At the hybrid DFT (HSE06) level, Cd$_{3}$Mg$_{2}$SeTe$_{4}$ in I$\bar{4}$m2 (P = 1 GPa) shows a theoretical band gap of 1.98 eV. According to rVV10, ZrSe$_{5}$ in Cmcm (uniaxial [001] strain of -2.4%) has a theoretical band gap of 0.00 eV. At the hybrid DFT (HSE06) level, NbTa$_{2}$VC$_{2}$ in Pm shows a theoretical band gap of 0.00 eV. According to TASK, Ca$_{2}$CdP$_{2}$ in P3m1 has a theoretical band gap of 1.81 eV. Measurements on Ca2CdP2 (Cmc21) find an optical gap of 1.98 eV (at an unstated temperature, by optical measurements). According to evGW@r2SCAN, ScAl$_{5}$N$_{6}$ in P$\bar{4}$m2 ((110) in-plane biaxial strain of -0.8%) (remark: doubtful: the result may have an error that comes from the set-up or the analysis) has a theoretical band gap of 4.48 eV. According to PBEsol+DMFT, Ba$_{2}$SrMn$_{2}$O$_{8}$ in R$\bar{3}$m (ε$_{biax}$ = +1.5% in the (0001) plane, all other strains zero) has a theoretical band gap of 1.40 eV. According to WC, cubic Li$_{3}$Bi in Fm$\bar{3}$m has a theoretical band gap of 0.42 eV. In experiments on it, the band gap is 0.7 eV (thermal gap). According to hybrid DFT (HSE06), CaCdAsH in P63mc has a theoretical band gap of 1.89 eV.